First-principles data

- Fe3IrPtNi (space group P4mm): DFT (PBEsol) (remark: not the ground state) ρ_calc 13.52 g cm⁻³, average nearest-neighbour interatomic distance 2.486 angstrom, lattice parameter a 3.034 angstrom, cell parameter along the c axis 8.190 angstrom, average distance from the Ir site to its 14 nearest neighbors 2.737 angstrom
- MoNb (space group Cmmm, No. 65): DFT (LDA) average volume per atom 16 Å³/atom
- FePtNi6 (space group Fm-3m), -3% uniaxial strain along [111]: DFT (PBEsol) net magnetic moment μ 0.9 μ_B/atom
- SiGe5N8 (space group Pm): HSE06@PBE calculated band gap 4.0 eV
- Ag₃Bi₂SbSe₆ (space group P3̄m1, No. 164): DFT (r2SCAN) (remark: doubtful: the gap is so narrow that the bands may be inverted) reciprocal of the direction-averaged inverse hole effective mass 0.232 mₑ
- HfMoN₄W₂ (space group P3̄m1, No. 164), (101̄0) plane strained biaxially by +3%: DFT (PBE) average volume per atom 11 Å³/atom
- GeO₂ (space group I4̄m2, No. 119), (100) plane strained biaxially by +1%: HSE06@PBE calculated band gap 5.2 eV; vs experimental value: unstrained GeO2 (amorphous): optical gap = 5.63 eV
- MgO₄Zn₃ (space group P3m1, No. 156): rigid-ion Morse (force field) average volume per atom 12 Å³/atom
- Mg₂O₅Zn₃ (space group R3̄m, No. 166), +2% uniaxial strain parallel to [112̄0]: PET-OMAD-S (machine-learned potential) energy difference ΔE with respect to the unstrained lattice 2.720 meV per atom, axial stress under uniaxial loading (tensile positive) 4.433 GPa
- PbSe, sheet: DFT (r2SCAN) reciprocal of the direction-averaged inverse hole effective mass 0.145 mₑ
- Si₄Ti₃Zr (space group Pmm2, No. 25): DFT (PBE) average volume per atom 16 Å³/atom
- HfO₆Sr₂Ti (space group Amm2, No. 38): WC (remark: doubtful: it includes the strain energy of another functional's geometry) ΔEf -3.3 eV/atom
- Ba₂O₄Ti (space group I4/mmm, No. 139), using the Sr₂TiO₄ cell parameters: DFT (PBEsol) ε(0) 39
- C₃Si₂Ti (space group I4̄m2, No. 119), (001) plane strained biaxially by +2%: PET-OMat-S (machine-learned potential) average volume per atom 12 Å³/atom
- Nb2O5 (space group P2/m): DFT (r2SCAN) calculated lowest direct bandgap 2.967 eV; vs experimental value: Nb2O5 (orthorhombic T-phase, Pbam): band gap = 3.42 eV (powder, UV-vis spectroscopy)
- HfNi₂V (space group P4/mmm, No. 123): SevenNet-l3i5 (machine-learned potential) incompressibility 183 GPa